Simulation summary

## Cu2SnBr6 in R-3
r2SCAN+D3(BJ) results
remark: doubtful
reciprocal of the direction-averaged inverse hole effective mass: 2.878 m_e

## Co5 Sb4 in I4/m
DFT-r2SCAN results
net spin moment: 0.6 μB per atom

## Al5 As5 Ga1 Sb1 in Pm, neutral vacancy on the As sublattice (site 4 of 5), 48-atom cell
DFT-PBEsol results
cell spin magnetic moment: 0.998 μB
largest atomic spin magnetic moment: 0.074 μB

## Te1 Tl2 in P-3m1
DFT-r2SCAN results
cell volume per atom: 36 Å^3/atom
expt.: Te1 Tl2 (C2/c): volume = 32.68 Å³/atom (293 K, diffraction)

## Ta2CN in Cmc21, neutral Ta vacancy, 32-atom cell, from the pure elements
DFT-HSE06 results
remark: doubtful: it includes the strain energy of another functional's geometry
energy of formation: 4.3 eV

## Al1 As3 B1 Ga1 (010) surface in Cm, 3.8 Å film
r2SCAN+rVV10 results
computed E_gap: 1.9 eV

## Mg1 O4 Ti2 in Cmcm
DFT-PBEsol results
K0: 205 GPa

## Ba1 Bi1 In3 (100) surface in I4mm, 4.9 Å film
DFT-HSE06 results
computed E_gap: 0.0 eV